Calculated properties

DFT-PBE run on B2 CoGa (Pm-3m), -0.8% uniaxial strain along [111] finished: unit-cell parameter a = 2.878 Å, D_calc = 8.966 g/cc, avg. NN distance rNN = 2.475 Å, smallest first-neighbour distance of cobalt = 2.475 Å, d_max from Co to its first coordination shell = 2.498 Å, average transverse strain = 0.200 %; vs experiment: unstrained CoGa (B2, Pm-3m): a = 2.86 Å
DFT-PBE run on Nd2Zn3Tl3 (Pmmm) finished: near-Fermi-level density of states (DOS, window half-width ≈ 0.2 eV) = 1.280 states/eV per atom, spin polarisation of the electronic states near the Fermi level = 40.57 %, highest spin magnetic moment among all atomic sites = 3.178 μ_B
r²SCAN+SOC run on Ti2BiLiO6 (R3), -1% biaxial strain parallel to (0001) finished: theoretical lowest direct bandgap = 3.001 eV
DFT-PBE run on SnCu3 (Pmmn), +0.8% biaxial strain parallel to (001) finished: theoretical band gap = 0.00 eV; vs experiment: unstrained SnCu3 (Cmcm): band gap = 0 eV (metallic, no gap)
PET-OMat-S (machine-learned potential) run on gold sesquioxide (Fdd2) finished: shear modulus (VRH average) = 38.44 GPa, Young's modulus E in the Hill approximation = 99.49 GPa, isotropic Poisson ratio (VRH) = 0.294, longitudinal sound velocity vl (polycrystalline) = 3.525 km s⁻¹, aggregate shear-wave velocity VS = 1.904 km s⁻¹, elastic Debye temperature θD = 263.5 K
WC run on Nb3HfSi3Ge (Pm) finished: near-Fermi-level density of states (DOS, window half-width ≈ 0.2 eV) = 0.575 states/eV per atom
r²SCAN+rVV10 run on Ni6As2P (P-6), +2.25% biaxial strain parallel to (0001) (remark: doubtful: the k-mesh, or the interpolation on it, may be too coarse) finished: near-Fermi-level density of states (DOS, window half-width ≈ 0.2 eV) = 0.614 states/eV per atom
DFT-PBE run on Y2LuScO6 (I-42m) (remark: doubtful) finished: harmonic average of the effective mass of holes over crystal directions = 1.207 m₀
DFT-PBEsol run on NiCu5 (C2/m) finished: unit-cell parameter a = 12.96 Å, cell parameter along the b axis = 2.520 Å, cell length c = 4.322 Å, D_calc = 9.375 g/cc, avg. NN distance rNN = 2.491 Å, conventional unit-cell parameter β = 109.1 deg
PET-OMat-S (machine-learned potential) run on ordered HfS1.25Se0.5Te0.25 (Cm) (remark: without LO-TO splitting) finished: highest phonon wavenumber at q = 0 (without LO–TO splitting) = 310 cm^-1
GW (G0W0@PBEsol) run on germanium(II) selenide (P6_3mc) finished: theoretical band gap = 1.15 eV; vs experiment: GeSe (orthorhombic, Pnma): band gap = 1.14 eV (single crystal)
DFT (r2SCAN) run on SnTiPb2O6 (Pmm2), lattice parameters set to Pb2ZrSnO6 values finished: avg. NN distance rNN = 2.070 Å, average distance from the Ti site to its 6 nearest neighbors = 2.053 Å
PBE+D4 run on ordered Mg0.2Zn0.8S (R3m) (remark: doubtful: it includes the strain energy of another functional's geometry) finished: formation energy from the elements = -1.04 eV atom⁻¹
rSCAN run on rutile-type silicon(IV) oxide finished: cell volume per atom = 7.8 Å^3/atom; vs experiment: volume = 7.75 Å³/atom (diffraction)
PBE+D3(BJ) run on Ga4SeS3 (P3m1), -2.4% biaxial strain in the (0001) plane finished: elastic strain energy = 11.32 meV/atom, mean in-plane stress (negative in compression) = -3.387 GPa
DFT-PBE run on CdZnTe2 (P-4m2) finished: harmonic average of the effective mass of holes over crystal directions = 0.153 m₀
DFT-PBEsol run on PbNa (P4/mmm) (remark: without LO-TO splitting) finished: highest phonon wavenumber at q = 0 (without LO–TO splitting) = 160 cm^-1
DFT-PBEsol run on CdCuS2 (P-4m2), lattice parameters set to CuZnS2 values finished: theoretical band gap = 0.00 eV
MACE-MPA-0 (machine-learned potential) run on sodium iodide (Fm-3m), uniaxial strain ε = -4.5% along [111] finished: elastic strain energy = 3.729 meV/atom, σ (uniaxial, tension positive) = -0.723 GPa
PET-OMat-S (machine-learned potential) run on NiMnSb6 (C2/m) finished: shear modulus (VRH average) = 44.71 GPa, Young's modulus E in the Hill approximation = 108.3 GPa, isotropic Poisson ratio (VRH) = 0.211, longitudinal sound velocity vl (polycrystalline) = 4.148 km s⁻¹, aggregate shear-wave velocity VS = 2.510 km s⁻¹, elastic Debye temperature θD = 283.7 K
rSCAN run on Bi3SbSe6, sheet (remark: doubtful) finished: E_vac − E_VBM = 6.01 eV
DFT-PBEsol run on ordered In0.25Ga0.25Al0.5Sb (P-42m) finished: formation energy from the elements = -0.11 eV atom⁻¹
Stillinger-Weber (force field) run on MoS2, sheet, +1% uniaxial strain along a shortest lattice vector finished: elastic strain energy = 0.846 meV/atom, uniaxial stress (tension positive) = 0.960 N/m
DFT-PBEsol run on löllingite-type ruthenium diarsenide, uniaxial strain ε = -1.5% along [010] finished: harmonic average of the effective mass of holes over crystal directions = 0.192 m₀, elastic strain energy = 4.426 meV/atom, σ (uniaxial, tension positive) = -5.644 GPa